Computed values

AgCs2SbF6 (Fm-3m); HSE06; volume: 20 Å^3/atom
Pt2Sn2TaS10 (C2/m); rev-vdW-DF2; volume: 21 Å^3/atom
Al3AgBa (I4mm); PET-OMat-S (machine-learned potential); volume: 24 Å^3/atom
Ga5N4P (I-4m2), biaxially strained by -0.5% in the (001) plane; GFN1-xTB (tight binding); volume: 15 Å^3/atom
Ga2Cr3Y (P6/mmm); PBE; volume: 17 Å^3/atom
Mo2Al2CrC5 (R3m); PBEsol; volume: 10 Å^3/atom
SrP6 (Fddd), at 4 GPa; SOGGA; volume: 18 Å^3/atom
Hg2Mg4STe5 (P3m1), at 2 GPa; TM; volume: 24 Å^3/atom
GaInSTe (Ima2), at 6 GPa; PBEsol; volume: 22 Å^3/atom
C12H14N4O6Zn (P-1); r²SCAN+D3(BJ); volume: 9 Å^3/atom; vs expt.: volume 9.92 Å³/atom (293 K, diffraction)
RhCu2I6 (R-3); r²SCAN+D3(BJ); volume: 29 Å^3/atom
BiSb3S2Se2Te2 (Pm), -2.4% uniaxial strain parallel to [100]; HSE06+D3; volume: 29 Å^3/atom